## Fe2P2O7 (space group P2_1/c)
PBEsol+DMFT results
long-time d-shell moment in the paramagnet (maximum over sites): 3.876 μ_B
largest instantaneous d-electron local moment: 3.892 μ_B

## chalcopyrite CdSnP2 (space group I-42d), +1.5% biaxial strain in the (001) plane
HSEsol results
calculated E_g: 0.96 eV
experimental value: unstrained CdSnP2 (I-42d): band gap = 1.14 eV

## Ba3In2O6 (space group I4/mmm), uniaxial strain ∥ [100]: +1.5%
mTASK results
calculated E_g: 2.11 eV
experimental value: unstrained Ba3In2O6 (tetragonal, I4/mmm): band gap = 2.8 eV (powder)

## Fe2PtAl3 (space group P4/mmm), uniaxial strain ∥ [100]: -1%
r2SCAN results
remark: doubtful: the k-mesh, or the interpolation on it, may be too coarse
strain-induced change in total energy: -0.472 meV per atom
uniaxial normal stress (compression negative): -0.110 GPa

## HfZrC2 (space group P3m1)
SOGGA results
DOS near E_F (about ±0.4 eV): 0.169 states/eV per atom
total energy with respect to the P63/mmc-ordered phase: 8.218 meV per atom

## Li2SiO3 (space group Cmc21), +3.6% uniaxial strain along [010], other dimensions held
HSE06@PBE results
calculated E_g: 6.85 eV

## RuPd3Ir2Si3 (space group Amm2)
TM results
calculated E_g: 0.00 eV

## AlSn2TaO6 (space group Fm-3m)
PBEsol results
average volume per atom: 11.8 Å^3/atom